Formula  Space group  Method  Volume [Å³/atom]  experimental value
Bi2 K1 Rb1 Ti4 W10  P4/nmm  r2SCAN+rVV10  21  -
Be49 C17 N10  F4̄3m  DFT (r2SCAN)  7  -
Co3 Cu2 Si1  P2₁/m  DFT (r2SCAN)  11  -
Sb4TeSe5  Pmn21  r2SCAN+rVV10  29  -
Bi2O3  Ia-3  hybrid DFT (HSE06)  17  Bi2O3 (P-421c): volume 16.88 Å³/atom (diffraction)
B1 N1 Ni1 Sr1  P4/nmm  DFT (r2SCAN)  13  -
Be1 Cl12 Hf4 Zr2  P1̄  r2SCANh  23  -
Ir1 Nb2 W3  P4/mmm  DFT (r2SCAN)  16  -
Te48 Zr25  P3  DFT (r2SCAN)  32  -
KNiIO6  P312  r2SCAN+U  14  -
PbH₆C₂P₂O₆  P6₃  r2SCAN+rVV10  13  -
Cu3 Er8 Os5  Pmm2  DFT (r2SCAN)  22  -
Ca₃SiO₅ (tricalcium silicate)  P6₃mc  DFT (r2SCAN)  14  Ca3SiO5 (Cm): volume 13.36 Å³/atom (diffraction)
K1 Si1 Te2  P4₂/n  r2SCAN+rVV10  38  -
Ca4EuO(BO3)3  Cm  DFT (r2SCAN)  13  -
Cu1 Lu1 Se2  P3m1  DFT (r2SCAN)  22  -